Computed values

Formula  Symmetry  System  observed  Theory  Remark  Result
α-Si3N4  P31c  -  optical gap = 5.6 eV (powder, diffuse reflectance edge)  RPBE  -  calculated smallest direct gap 4.829 eV
Cs<sub>2</sub>SnGeI<sub>6</sub>  P4/mmm, No. 123  at 1.5 GPa  -  PET-OMat-S+D3(BJ) (machine-learned potential)  -  volume 41.5 Å³ per atom
Sn<sub>4</sub>S<sub>7</sub>Te  R3m, No. 160  -  -  SevenNet-l3i5 (machine-learned potential)  -  volume 25.7 Å³ per atom
purple plague (Al<sub>2</sub>Au)  Fm-3m, No. 225  -  -  PBE  without LO-TO splitting  top optical phonon 251 cm⁻¹
GeSc2Te4  -  sheet, +2.4% uniaxial strain along a shortest lattice vector  -  WC  -  hole mass (harmonic mean over directions) 0.235 m_e
tungsten disulfide (WS<sub>2</sub>)  -  2D form, -0.75% biaxial strain in its plane  -  HSE06  -  calculated band gap 2.40 eV
W<sub>3</sub>Ge<sub>2</sub>Si<sub>4</sub>  Cm, No. 8  +2.25% biaxial strain in the (100) plane, other dimensions held  -  optB86b-vdW  doubtful  density of states within about 0.2 eV of the Fermi level 0.142 states/eV per atom
FeCoNi intermetallic  P3m1, No. 156  +1% biaxial strain in the (0001) plane  -  PBE  -  density of states within about 0.2 eV of the Fermi level 1.266 states/eV per atom; mean Fermi velocity 2.362 10⁵ m/s; spin polarisation near the Fermi level -74.21 %; largest spin moment on one atom 2.522 μB; energy relative to the unstrained cell 2.696 meV/atom; mean in-plane stress, positive in tension 3.697 GPa